Formula, Symmetry, System, Method, Volume per atom [Å³/atom], measured
Eu2Be2AsP, P-6m2, -, DFT (r2SCAN), 18.6, -
CaCoTc2O6, "Pc, No. 7", -, r2SCAN+U, 11.0, -
corundum-type Ti2O3, -, -, DFT-PBE, 10.5, volume = 10.44 Å³/atom (diffraction)
Be2ScF7, "R-3, No. 148", -, DFT (r2SCAN), 15.4, -
FeGe2As, "I2_12_12_1, No. 24", -, DFT (r2SCAN), 21.7, -
CsNbOBr4, "C2, No. 5", -, r2SCAN+rVV10, 29.4, -
Na2O2, "Immm, No. 71", -, DFT-PBE, 13.6, Na2O2 (P-62m): volume = 12.40 Å³/atom (diffraction)
NaInSe2, R-3m, -, DFT (r2SCAN), 24.1, volume = 23.79 Å³/atom (diffraction)
KLiZrF6, "P-31c, No. 163", -, DFT-PBE, 16.9, -
NaCa3RuO6, "R-3c, No. 167", -, DFT (r2SCAN), 12.4, -
LuAgTe2, P3m1, -, r2SCAN+rVV10, 30.3, -
KSrMn3As3, "P4/nmm, No. 129", -, DFT (r2SCAN), 22.9, -
Ca12Ni2Pb3, "I4/mmm, No. 139", -, DFT (r2SCAN), 30.8, -
LaMnRuO6, "P312, No. 149", -, DFT (r2SCAN), 12.8, -
greigite (Fe3S4), "Fd-3m, No. 227", -, DFT (r2SCAN), 17.3, volume = 17.20 Å³/atom (diffraction)
BaLu2ZnO5, Immm, -, hybrid DFT (HSE06), 13.4, -
BaZnI4, "I4_1/a, No. 88", -, HSEsol, 39.5, -
TcMnP2, "Pmn2_1, No. 31", -, DFT (r2SCAN), 13.3, -
Y2MnFeO6, P21/c, -, DFT (r2SCAN), 11.2, -
SrFeH8, "P4_2/nmc, No. 137", -, DFT-PBE, 8.3, -
Ta3NiSi2C, "Fd-3m, No. 227", non-spin-polarized, DFT (r2SCAN), 13.2, -
CsVH3, "P6_3/mmc, No. 194", -, r2SCAN+rVV10, 17.2, -
AgRhF4, "Cmmm, No. 65", -, DFT (r2SCAN), 14.7, -
LiCaVO4, "I2_12_12_1, No. 24", -, r2SCAN+U, 12.1, -